Calculated properties

tetragonal Zr6Ti4AgPd [I4/mmm] by PET-MAD-S 1.6 (machine-learned potential) → shear modulus (VRH average) 30.00 GPa, E_VRH 80.95 GPa, C11 116.7 GPa, C12 71.52 GPa, C13 81.29 GPa, C33 104.0 GPa
tetragonal Hf2TiAg [P4/mmm] by DFT-PBEsol → formation energy -0.06 eV per atom
orthorhombic Cs3H2F [Immm] by DFT-PBEsol → cell volume per atom 28.8 Å³ per atom
CsCl2 [C2/m] by AM05 → theoretical band gap 2.54 eV
tetragonal KAgC2 [P4/mmm] by HISS (remark: without LO-TO splitting) → highest-frequency Γ mode without LO–TO splitting 2111 cm⁻¹ [measured: highest zone-centre phonon = 1963 cm⁻¹ (Raman)]
tetragonal lanthanum oxytelluride (La2O2Te) [I4/mmm], +2.25% uniaxial strain parallel to [110] by DFT-r2SCAN → lattice parameter a 4.165 angstrom, c-axis lattice parameter 13.06 angstrom, mass per unit volume 6.414 g/cm3, average nearest-neighbor distance 2.629 angstrom, shortest bond length from Te to its first coordination sphere 3.578 angstrom, maximum first-shell bond length around tellurium 4.442 angstrom [measured: unstrained La2O2Te (I4/mmm): a = 4.113, c = 13.08 Å (diffraction)]
monoclinic Bi2AsP5S12 [Pm] by r2SCAN+D3(BJ) → harmonic mean of the directional hole effective masses 0.832 m₀, Γ-point frequency of the computational cell's topmost phonon branch 525.6 cm⁻¹
triclinic LiSrCuCl5F [P1] by DFT-PBEsol → cell volume per atom 20.8 Å³ per atom
tetragonal CaAgSbO4 [I-4] by MACE-MPA-0 (machine-learned potential) (remark: doubtful: it relaxed to a cell whose proportions differ from the given one's by over 8%; without LO-TO splitting) → highest-frequency Γ mode without LO–TO splitting 711 cm⁻¹
cubic MgScCo4 [F-43m] by PET-OMat-S (machine-learned potential) → shear modulus (VRH average) 42.96 GPa, E_VRH 115.2 GPa, C11 161.4 GPa, C12 99.79 GPa, C44 53.66 GPa, Γ-point frequency of the computational cell's topmost phonon branch 318.2 cm⁻¹
cubic Nb6IrNi [Pm-3] by SCAN → cell volume per atom 16.7 Å³ per atom
cubic ZnRh2In [Fm-3m] by DFT-HSE06 (remark: without LO-TO splitting) → highest-frequency Γ mode without LO–TO splitting 207 cm⁻¹
Rb2NaCaF6 [Fm-3m], at 6 GPa by optB88-vdW → density of states within about 0.2 eV of the Fermi energy 1.879 states/eV per atom
rhombohedral tantalum diboride (TaB2) [R-3m] by DFT-PBEsol → C13 123.5 GPa, C33 732.6 GPa, C44 212.0 GPa, polycrystalline Poisson's ratio ν (Hill average) 0.224, longitudinal acoustic velocity (polycrystalline average) 6.838 km s⁻¹, shear sound speed (polycrystalline) 4.080 km s⁻¹
rhombohedral TiMo2Si2C5 [R3m], (0001) plane strained biaxially by -1% by DFT-r2SCAN → ε⊥ (normal to the (0001) plane) 0.693 %
rhombohedral bismuth(III) sulfide (Bi2S3) [R-3c], +1.6% [0001] uniaxial strain, lateral dimensions fixed by DFT-HSE06 → theoretical band gap 1.73 eV [measured: unstrained Bi2S3 (phase not stated): band gap = 1.3 eV (direct, approximate)]
MgAg2SiSe4 [Pmn21] by DFT-PBEsol → shear sound speed (polycrystalline) 1.692 km s⁻¹, θD from elastic constants 195.8 K
RbCsMgBrCl3 [I4mm] by WC → cell volume per atom 30.9 Å³ per atom
orthorhombic Pb5Hg2S6Se [Imm2] by mTASK → theoretical band gap 1.46 eV
2H-silicon carbide [P63mc], +1% [11-20] uniaxial strain, lateral dimensions fixed by SOGGA11-X → theoretical band gap 5.07 eV [measured: unstrained SiC (2H, P63mc): band gap = 3.2 eV]
monoclinic MnFe2Ni3 [P2/m] by MEAM (force field) → shear modulus (VRH average) 38.63 GPa, E_VRH 107.8 GPa, polycrystalline Poisson's ratio ν (Hill average) 0.395, longitudinal acoustic velocity (polycrystalline average) 5.217 km s⁻¹, shear sound speed (polycrystalline) 2.171 km s⁻¹, θD from elastic constants 323.2 K
trigonal AuSbAs [P3m1] by SevenNet-l3i5 (machine-learned potential) → formation energy -0.01 eV per atom
rhombohedral Hf2GaC [R-3m] by DFT-PBEsol → Drude plasma energy ħω_p along the c axis 2.725 eV, ρ0λ averaged over transport directions 17.06 10⁻¹⁶ Ω m², in-plane ρλ product 13.13 10⁻¹⁶ Ω m², ρλ along the c-axis 42.46 10⁻¹⁶ Ω m², energy relative to the P63/mmc phase 17.46 meV/atom, polycrystalline Poisson's ratio ν (Hill average) 0.229
monoclinic Hf3S4Se2 [Cm] by rVV10 (remark: doubtful) → conduction-band effective mass 0.59 m₀
monoclinic SnGeSe4 [C2] by DFT-HSE06 → theoretical band gap 2.17 eV
trigonal SrSnV2O8 [P-3m1] by LDA+U → theoretical band gap 3.28 eV
rhombohedral In2Al2P3As [R3m], +2% [0001] uniaxial strain, lateral dimensions fixed by mBEEF → energy difference ΔE with respect to the unstrained lattice 4.158 meV/atom, applied uniaxial stress (σ > 0 for tension) 2.896 GPa
monoclinic CsSnFBr2 [P21/m], pressure: 3 GPa by MACE-MPA-0 (machine-learned potential) → cell volume per atom 28.6 Å³ per atom
tetragonal WRu2Ni [P4/mmm], +2% [001] uniaxial strain, lateral dimensions fixed by DFT-HSE06 (remark: doubtful: differences from other cells or methods may come from unequal k-meshes, smearings or other settings; without LO-TO splitting) → highest-frequency Γ mode without LO–TO splitting 248 cm⁻¹
cubic MgSc2Ag [Fm-3m] by DFT-r2SCAN → density of states within about 0.2 eV of the Fermi energy 0.839 states/eV per atom, Fermi velocity averaged over the Fermi surface 3.595 10⁵ m/s, free-carrier plasma energy averaged over all directions 4.224 eV, ρ0λ averaged over transport directions 11.44 10⁻¹⁶ Ω m²
rhombohedral Lu2PtAl3 [R-3m] by DFT-r2SCAN → formation energy -0.87 eV per atom
ZrCu2Ge [P63/mmc] by MACE-MPA-0 (machine-learned potential) → bulk modulus K 140 GPa